Simulation summary

Within DFT-r2SCAN, the (111) surface of PtCu3 (space group Pm-3m) (8.6 Å film) is found to have a work function of 5.0 eV.
Within DFT-PBEsol, a substitutional B atom in a sheet of C (carbon) (dopant: B, 12.5%) (remark: doubtful) is found to have a net spin moment of the cell of 0.000 μB and a largest spin moment on one atom of 0.000 μB.
Ge4Se3S (space group R3m) was studied in rev-vdW-DF2, where its formation energy equals -0.3 eV per atom.
A neutral Sn-on-Mo antisite in Mo6SnS8 (space group R-3) (30-atom cell) was studied in DFT-r2SCAN (remark: doubtful: the average over energy may be far from the value at the Fermi level itself, and can even change the other way), where its density of states within about 0.4 eV of the Fermi level equals 0.295 states/eV per atom.
Within DFT-PBE, the (11-20) surface of NiAuSn2 (space group P-3m1) (8.3 Å film) is found to have a density of states within about 0.2 eV of the Fermi level of 0.726 states/eV per atom.
Within AM05, Cd2Zn3S4Se (space group R3m) (remark: doubtful: it includes the strain energy of another functional's geometry) is found to have a formation energy of -0.6 eV per atom.
Within DFT-PBE, rhombohedral InAlGa2O6 (space group R3) is found to have a calculated band gap of 2.4 eV.
Within DFT-PBEsol, substitutional Nb on the Zr site in tetragonal Ba2ZrSnO6 (space group P4/mmm) (1 out of 4) (remark: doubtful) is found to have a calculated widest gap near the Fermi level of 2.074 eV. As measured, undoped BaZr0.5Sn0.5O3 (alloy, Pm-3m) has a band gap of 4.2 eV (UV-vis diffuse reflectance at room temperature).
Within DFT-r2SCAN, tetragonal Sr2TiPbO6 (space group P4mm) (remark: doubtful) is found to have a hole mass (harmonic mean over directions) of 1.282 m_e.
A nanosheet of monoclinic ZrSnS2Se2 (space group Pm) (1L nanosheet) was studied in MACE-MPA-0+D3(BJ) (machine-learned potential), where its formation energy equals -0.8 eV per atom.
Within DFT-PBE, a neutral O vacancy (site 5 of 6) in orthorhombic Ba2SrTi3O9 (space group Pmm2) (supercell size: 30 atoms) (remark: doubtful: the moment doesn't fit the electron count, so bands are partly filled on this k-mesh) is found to have a net spin moment of the cell of 1.438 μB and a largest spin moment on one atom of 0.280 μB.
a (100)-oriented orthorhombic NiZnAs2Te2 surface (space group Pmn2_1) (4.3 Å thick) was studied in DFT-PBE, where its ionization energy equals 4.9 eV.
Within r2SCAN+rVV10, Ge5SiN8 (space group I-4) is found to have a calculated widest gap near the Fermi level of 2.276 eV and a calculated gap between filled and empty levels of 2.276 eV.
a (010)-oriented monoclinic Tl3AsSe2S surface (space group Cm) (9.6 Å thick) was studied in HSE06@PBE, where its calculated smallest direct gap equals 2.006 eV.
Within DFT-PBE, substitutional S on the Cl site in monoclinic Na2HCl (space group C2/m) (+0.5% (10-10) biaxial strain ({211} of the parent cubic lattice), 1 out of 9 replaced) is found to have a calculated widest gap near the Fermi level of 3.514 eV and a calculated gap between filled and empty levels of 0.245 eV.
a (100)-oriented anatase hafnium dioxide surface (7.9 Å thick) was studied in PBE0@PBE, where its calculated band gap equals 6.8 eV. When bulk HfO2 (phase not stated) is measured, the band gap is 5.8 eV.
Substitutional Zn on the Al site in rhombohedral ScAlIn2O6 (space group R3) (1 out of 4) was studied in DFT-PBEsol, where its net spin moment of the cell equals 1 μB and its largest spin moment on one atom equals 0.113 μB.
Substitutional N on the O site (next to 1 Si) in tetragonal HfNbSiGeO8 (space group I-4m2) (dopant: N, 4.17%) was studied in DFT (LDA), where its lattice constant a equals 6.531 Å, its lattice constant c equals 6.059 Å, its mean distance from the doped site to its nearest neighbour equals 1.670 Å and its change in volume per atom equals -0.198 %.
A neutral Ge-on-Ga antisite (next to 1 Ga and 3 Te) in CaGa2GeTe (space group P63mc) (30-atom cell) was studied in DFT-PBEsol, where its density of states within about 0.4 eV of the Fermi level equals 0.162 states/eV per atom.
A nanosheet of NiSn3O4 was studied in DFT-PBE, where its formation energy equals -1.1 eV per atom.
Within DFT (LDA), the (110) surface of Heusler LiPd2Ge (space group Fm-3m) (4.2 Å film) is found to have a density of states within about 0.2 eV of the Fermi level of 0.424 states/eV per atom.
a (010)-oriented monoclinic InGa4P3As2 surface (space group Cm) (7.9 Å thick) was studied in DFT-PBEsol, where its electron affinity equals 4.1 eV.
A neutral O vacancy (3-fold site) in orthorhombic PbGeO4 (space group Cmmm) (24-atom cell, μ_i = μ_i(pure element)) was studied in SevenNet-l3i5+D3(BJ) (machine-learned potential), where its formation energy equals 1.9 eV.
Within DFT-PBE, a (0001)-oriented D019 Mg0.25Cd0.75 surface (12.6 Å thick) is found to have a calculated band gap of 0.0 eV. As measured, bulk MgCd3 (DO_19, P63/mmc) has a band gap of 0 eV (a metal, no gap).